crystal  symmetry  system  measured  method  remark  result
BaSn2O3  C2/c  at 1 GPa  -  HSE06  -  longest Sn bond length in the first coordination shell 2.096 Å; ΔV/V_0 -2.354 %
ordered Cd₀.₇₅Hg₀.₂₅S  R3m  +3% biaxial strain in the (11-20) plane  -  TM  -  lowest photon energy hν with α ≥ 10 μm⁻¹ 2.333 eV; R(589 nm) 22.16 %; index of refraction at 589 nm 2.720; extinction coefficient at 589 nm 0.372; index of refraction at 193 nm 2.148; extinction coefficient at 193 nm 1.634
Se₂Si  Ibam  -1.5% uniaxial strain along [100]  -  HSE06+D3  -  theoretical E_g (direct) 3.257 eV; m_h* (harmonic average over directions) 1.429 m_0
Mn5Co6Si  Immm  -  -  BEEF-vdW  -  magnetization M 1.75 Bohr magnetons per atom
AlIn₂Mn₅  I4/mmm  -  -  vdW-DF-cx  doubtful: it includes the strain energy of another functional's geometry  formation energy per atom 0.19 eV atom⁻¹
S₂Si  Pa3̄  -  S2Si (I-42d): volume = 21.34 Å³/atom (diffraction)  r2SCAN+D3(BJ)  -  V/N 15.4 Å³ per atom
Xe  P6₃/mmc  at 2 GPa  -  SG4  -  m_h* (harmonic average over directions) 1.143 m_0
Cs₂I₆NaYb  Fm3̄m  -  -  PBEsol  -  ν_VRH 0.286; longitudinal sound velocity v_l (polycrystalline) 2.263 km/s; transverse acoustic velocity v_T in polycrystalline form 1.240 km/s; elastic-constant Debye temperature T_D 117.1 K